Calculated properties

| Crystal | Space group | Case | Functional | Bulk modulus [GPa] | measured |
|---|---|---|---|---|---|
| Cd2HgSeTe2 | I-4m2 | - | MACE-MPA-0 (machine-learned potential) | 35 | - |
| In₄P₃Sb | P3m1, #156 | - | PBE | 51 | - |
| iron | Im3̄m, #229 | - | PBEsol | 218 | bulk modulus 168 GPa |
| zinc aluminate | Fd3̄m, #227 | on the lattice of ZnGa2O4 | PBEsol | 134 | ZnAl2O4 (normal spinel, Fd-3m): bulk modulus 201.7 GPa (high-pressure powder X-ray diffraction) |
| Ti₃HfCN₃ | R3m, #160 | - | GFN1-xTB (tight binding) | 214 | - |
| tantalum phosphide | I4₁md, #109 | - | r²SCAN+SOC | 213 | bulk modulus 225 GPa (synchrotron XRD in a diamond anvil cell) |
| AgCu₅Al₂ | Amm2, #38 | - | SevenNet-l3i5 (machine-learned potential) | 120 | - |
| Ge₂SSe | R3̄m, #166 | - | MACE-MPA-0 (machine-learned potential) | 65 | - |
| Al₃PAs₂ | I4̄m2, #119 | - | RPBE | 69 | - |
| B2 nickel monoaluminide | Pm3̄m, #221 | - | PBE | 159 | bulk modulus 166 GPa |
| fluorite-type SrCl2 | Fm-3m | - | PBE | 34 | bulk modulus 36.81 GPa (fluorite, single crystal, 298 K, adiabatic, Hill average from single-crystal elastic constants, Brillouin scattering) |
| rock-salt SnTe | Fm-3m | - | PBE | 41 | bulk modulus 42 GPa (rock-salt) |
| TaSnTe₄ | P2/m, #10 | - | rev-vdW-DF2 | 29 | - |
| MgCdSe₂ | P3m1, #156 | - | LDA | 54 | - |
| Sr₂TiBiO₆ | P4/mmm, #123 | - | SevenNet-0 (machine-learned potential) | 137 | - |
| Al₂Ga₂SbAs₃ | Pm, #6 | - | PET-OMAD-S (machine-learned potential) | 61 | - |